{"formula": "hexagonal strontium telluride (SrTe)", "sg": "No. 194", "case": "-1.2% [11-20] uniaxial strain", "xc": "PBEsol on HSE06 bands with spin–orbit coupling", "electron mobility at 300 K (mean over directions) [cm²/(V s)]": 51.40, "electron mobility at 300 K (along the stress) [cm²/(V s)]": 48.53, "electron mobility at 300 K (across the stress, on average) [cm²/(V s)]": 52.84, "hole mobility at 300 K (mean over directions) [cm²/(V s)]": 62.88, "hole mobility at 300 K (along the stress) [cm²/(V s)]": 80.02, "hole mobility at 300 K (across the stress, on average) [cm²/(V s)]": 54.30}
{"formula": "InGa2N3", "sg": "I-4m2", "expt.": "InGa2N3 (alloy, P63mc): electron mobility = 65 cm²/(V s) (film, doped, 300 nm, 1.7e+19 carriers per cm³, along c, 295 K, Hall mobility, mid-infrared optical Hall effect), electron mobility = 30 cm²/(V s) (film, doped, 300 nm, 1.7e+19 carriers per cm³, in the basal plane, 295 K, Hall mobility, mid-infrared optical Hall effect)", "xc": "PBEsol on HSE06 bands with spin–orbit coupling", "electron mobility at 300 K (mean over directions) [cm²/(V s)]": 2314, "electron mobility at 300 K (in the basal plane) [cm²/(V s)]": 2285, "electron mobility at 300 K (along c) [cm²/(V s)]": 2372, "electron mobility at 300 K (along the stress) [cm²/(V s)]": 2372, "electron mobility at 300 K (across the stress, on average) [cm²/(V s)]": 2285, "hole mobility at 300 K (mean over directions) [cm²/(V s)]": 108.2}